Computed values

GGA-PBE predicts that TaNbAsP (Imm2) (-1% biaxial strain in the (001) plane) has a density of states within about 0.2 eV of the Fermi level of 0.166 states/eV per atom, an energy relative to the unstrained cell of 3.728 meV/atom and a mean in-plane stress, positive in tension of -3.437 GPa.
LDA gives cubic LaTiO3 (Pm-3m) a density of states within about 0.2 eV of the Fermi level of 0.340 states/eV per atom.
GGA-PBEsol gives Ti5CN4 (I4/m) (+1.6% biaxial strain in the (001) plane, other dimensions held) a density of states within about 0.2 eV of the Fermi level of 0.392 states/eV per atom, an energy relative to the unstrained cell of 10.13 meV/atom and a mean in-plane stress, positive in tension of 10.58 GPa.
GGA-PBEsol predicts that hexagonal CaSnH$_4$ (#187) has a density of states within about 0.2 eV of the Fermi level of 0.090 states/eV per atom.
GGA-PBEsol gives hexagonal WTaSb$_2$ (#187) a density of states within about 0.2 eV of the Fermi level of 0.692 states/eV per atom and a mean Fermi velocity of 3.510 10⁵ m/s.
AM05 gives Co2NiAg (I4/mmm) a density of states within about 0.2 eV of the Fermi level of 1.331 states/eV per atom, a mean Fermi velocity of 2.521 10⁵ m/s, a spin polarisation near the Fermi level of -76.96 % and a largest spin moment on one atom of 1.664 μB.
GGA-PBEsol predicts that Pb₂HfNbO₆ (lead hafnium niobium oxide) (P4/mmm) (biaxially strained by +1.2% in the (110) plane) has a density of states within about 0.2 eV of the Fermi level of 0.366 states/eV per atom, an energy relative to the unstrained cell of 2.933 meV/atom and a mean in-plane stress, positive in tension of 3.128 GPa.
GGA-PBEsol predicts that Co (Fm-3m) has a density of states within about 0.2 eV of the Fermi level of 1.138 states/eV per atom, a mean Fermi velocity of 3.769 10⁵ m/s, a spin polarisation near the Fermi level of -74.11 %, a shear modulus (Hill average) of 115.2 GPa, a Young's modulus (Hill average) of 298.1 GPa and an elastic constant C11 of 332.1 GPa. As measured, it has a Young's modulus of 199.7 GPa (β (fcc), 298 K) and a C11 of 225 GPa (298 K). As measured, Co (hcp, P63/mmc) has a shear modulus of 75.8 GPa.